Calculated properties

crystal; symmetry; case; method; remark; formation energy [eV/atom]; experiment
NiIrRuSi6; Imm2; -; PBEsol; -; -0.47; -
titanium orthosilicate; F-43m; -; PBEsol; -; -2.96; -
NiAs-type MgSe; P63/mmc; -; PBEsol; -; -1.25; MgSe (Fm-3m): formation enthalpy = -293 kJ/mol (powder, tabulated experimental enthalpy)
FeMnAs2O6; Cm; -; PBE; -; -1.25; -
Na2K2PBr; P4mm; -; PBE; -; -0.76; -
AlTaCSi; R3m; -; PET-OMat-S (machine-learned potential); -; -0.17; -
MoP; I41md; -; PBE; doubtful: it includes the strain energy of another functional's geometry; -0.64; -
BaSnZrTiO6; F-43m; -; rSCAN; doubtful: it includes the strain energy of another functional's geometry; -3.00; -
MoHfSi4; F222; -; r²SCAN+rVV10; doubtful: it includes the strain energy of another functional's geometry; -0.43; -
GeSc2SeTe3; -; isolated sheet; r²SCAN; doubtful: it includes the strain energy of another functional's geometry; -1.10; -
MgZnZr2O6; Cm; -; PBE; doubtful: it includes the strain energy of another functional's geometry; -2.76; -
MnFePtPd; Cmmm; -; MACE-MPA-0 (machine-learned potential); -; -0.14; -
InGe2SbS5; -; isolated sheet; PET-MAD-S 1.6 (machine-learned potential); -; -0.35; -
TiTaN; P31m; -; PBEsol; -; -1.30; -
SnHfTe4; Imma; -; PBE; doubtful: it includes the strain energy of another functional's geometry; -0.42; -
V3RuCN3; P3m1; -; PBEsol; -; -0.73; -
Au2In; P63/mmc; -; PBE; doubtful: it includes the strain energy of another functional's geometry; -0.08; -
FeMn2AsO7; Cm; -; PBE+U; -; -1.78; -
AlGa3N4; P3m1; -; rSCAN; doubtful: it includes the strain energy of another functional's geometry; -0.86; -
ScLaCaO4; I4mm; -; SevenNet-l3i5+D3(BJ) (machine-learned potential); -; -2.84; -
Ga2FeSe4; P-42m; -; PBEsol; not the ground state; -0.40; -
WSSe; P-6m2; -; r²SCAN; doubtful: it includes the strain energy of another functional's geometry; -0.75; -
TiO2; -; sheet; TPSS; -; -2.96; -
Zr3HfSi4Se4; I4mm; -; PBEsol; -; -1.15; -